{"formula": "CdGeI₄", "sg": "Pm", "case": "2D sheet, number of layers: 3", "xc": "HSE06@PBE", "remark": "doubtful: the step to a band edge, which was taken from another method's bands, may not hold here", "theoretical Eg [eV]": 2.63}
{"formula": "Na₅Li₃O₄", "sg": "P4̄3m", "xc": "MACE-MPA-0 (machine-learned potential)", "highest phonon frequency at q = 0 for the cell used in the calculation [cm⁻¹]": 413.8}
{"formula": "Sn₂Si₄C₅Ge", "sg": "P3m1", "case": "neutral hydrogen at an interstitial site (Hᵢ), 36-atom cell, chemical potentials of the pure elements", "xc": "r2SCAN", "E_f [eV]": 0.65}
{"formula": "sodium (Na)", "sg": "Pm3̄n", "case": "(001) surface plane, slab thickness = 14.1 Å", "xc": "PBE", "theoretical Eg [eV]": 0.00, "measured": "bulk Na (phase not stated): band gap = 0 eV (a metal, no gap)"}
{"formula": "SnPbGeSiO₈", "sg": "P2", "xc": "PBEsol", "mixing enthalpy with respect to P2 SnGe₂SiO₈ and P2 SnPb₂SiO₈ [meV/atom]": 51.93}
{"formula": "cuprite copper(I) oxide (111)", "case": "slab thickness = 4.9 Å", "xc": "MACE-MPA-0+D3(BJ) (machine-learned potential)", "γ_surf [J m⁻²]": 1.14}
{"formula": "GST124 (GeSb₂Te₄)", "sg": "R3m", "case": "2D sheet, number of layers: 2", "xc": "LDA", "remark": "doubtful", "work function Φ [eV]": 5.35}
{"formula": "BiSbSTe₂", "sg": "C2/m", "case": "2D sheet, number of layers: 2", "xc": "PBE+D3(BJ)", "nearest-neighbor distance averaged over all atoms [Å]": 2.950, "thickness t measured between outermost atomic centres [Å]": 16.76, "average layer-to-layer distance [Å]": 9.767}
{"formula": "MnCo₂ZnF₈", "sg": "Pm", "xc": "PBE+U", "magnetic moment [μ_B/atom]": 0.92}
{"formula": "AuCuSn₂ (010)", "sg": "Imm2", "case": "slab thickness = 5.2 Å", "xc": "PBEsol", "work function Φ [eV]": 4.43}
{"formula": "Hf₂ZrTiCu₄Si₈", "sg": "I4mm", "xc": "PBE", "remark": "doubtful", "average DOS within approximately ±0.4 eV of the Fermi level [states/eV per atom]": 0.362}
{"formula": "rock-salt hafnium nitride (110)", "case": "slab thickness = 11.3 Å", "xc": "PBEsol", "remark": "doubtful: it includes the strain energy of another functional's geometry", "γ_surf [J m⁻²]": 2.95}
{"formula": "W₂Mo₂S₃Se₅", "sg": "Pm", "case": "neutral missing sulfur atom (V_S) (site 1 of 3), 24-atom cell, chemical potentials of the pure elements", "xc": "rev-vdW-DF2", "remark": "doubtful: it includes the strain energy of another functional's geometry", "E_f [eV]": 3.50}
{"formula": "Hf₂Ge", "sg": "I4/mcm", "case": "neutral missing germanium atom (V_Ge), 24-atom supercell", "xc": "PBEsol", "average DOS within approximately ±0.4 eV of the Fermi level [states/eV per atom]": 0.570}
{"formula": "chalcopyrite silver thiogallate (110)", "case": "slab thickness = 10.0 Å", "xc": "PBEsol", "electron affinity [eV]": 4.28}
{"formula": "Zn₂SSe", "sg": "P3m1", "case": "chlorine substitutional on selenium (Cl_Se) (site 3 of 3), 16.7% Cl substitution", "xc": "PBE", "unit-cell edge length a [Å]": 3.943, "c-axis lattice parameter [Å]": 19.80, "average bond length at the dopant site (4 nearest neighbors) [Å]": 2.693, "relative variation of the volume per atom [%]": 1.619}
{"formula": "PtCu₃ (111)", "sg": "Pm3̄m", "case": "slab thickness = 8.6 Å", "xc": "PBEsol", "remark": "doubtful: it includes the strain energy of another functional's geometry", "γ_surf [J m⁻²]": 1.73}
{"formula": "Ge₁₃Si", "sg": "R3m", "case": "neutral missing germanium atom (V_Ge) (site 10 of 13), 42-atom supercell, Ge-rich conditions", "xc": "r2SCAN", "remark": "doubtful", "E_f [eV]": 2.76}
{"formula": "CdI2-type titanium ditelluride", "xc": "rev-vdW-DF2", "theoretical Eg [eV]": 0.00, "measured": "band gap = 0 eV (metallic, no gap)"}
{"formula": "cubic Laves phase SrPd2", "sg": "Fd-3m", "case": "Co substituting for Pd, 1 in 16", "xc": "WC", "average DOS within approximately ±0.4 eV of the Fermi level [states/eV per atom]": 0.569}
{"formula": "rutile SnO2", "sg": "P42/mnm", "case": "neutral O interstitial, 24-atom cell, Sn-rich", "xc": "PET-OMat-S (machine-learned potential)", "E_f [eV]": 4.88}
{"formula": "PbGeBi2Te5", "sg": "P1", "xc": "PBEsol", "remark": "doubtful", "electron band mass [m_0]": 0.18}
{"formula": "silver thioarsenate (Ag₃AsS₄)", "sg": "P4̄3m", "case": "neutral silver self-interstitial (Agᵢ), 32-atom supercell", "xc": "PBE", "average DOS within approximately ±0.4 eV of the Fermi level [states/eV per atom]": 0.168}
{"formula": "AgAu₂ (010)", "sg": "Immm", "case": "slab thickness = 10.2 Å", "xc": "PBEsol", "γ_surf [J m⁻²]": 1.18}
{"formula": "NiCuAl₂ (100)", "sg": "Imm2", "case": "slab thickness = 8.2 Å", "xc": "PBE", "remark": "doubtful: it includes the strain energy of another functional's geometry", "γ_surf [J m⁻²]": 1.45}
{"formula": "Sb2SeTe2", "sg": "R3m", "case": "sheet, 2 layers", "xc": "PBE+D3(BJ)", "remark": "doubtful", "valence band maximum below the vacuum level [eV]": 4.43}
{"formula": "TiPdGe (101̄0)", "sg": "P6̄2m", "case": "slab thickness = 7.6 Å", "xc": "PET-OMAD-S (machine-learned potential)", "γ_surf [J m⁻²]": 1.72}
{"formula": "LaBiAl2O6", "sg": "I-42m", "case": "neutral La vacancy, 40-atom cell, from the pure elements", "xc": "PBE+D3(BJ)", "remark": "doubtful: it includes the strain energy of another functional's geometry", "E_f [eV]": 13.56}
{"formula": "Cd₅HgS₃Se₃", "sg": "Pm", "xc": "PET-OMAD-S+D3(BJ) (machine-learned potential)", "bulk modulus B [GPa]": 60}
{"formula": "Ga₃AlN₄", "sg": "Pm", "xc": "PBE", "average distance from Ga to its 4 nearest neighbors [Å]": 1.969}
{"formula": "GeSiO₄ (010)", "sg": "Cmmm", "case": "slab thickness = 12.4 Å", "xc": "r2SCAN", "valence band maximum below the vacuum level [eV]": 8.17}
{"formula": "HfSiC₂", "sg": "P3m1", "case": "nitrogen substitutional on carbon (N_C) (next to 1 Hf and 3 Si), 1 out of 18", "xc": "r2SCAN", "remark": "doubtful", "ΔE_sub [eV]": -0.60}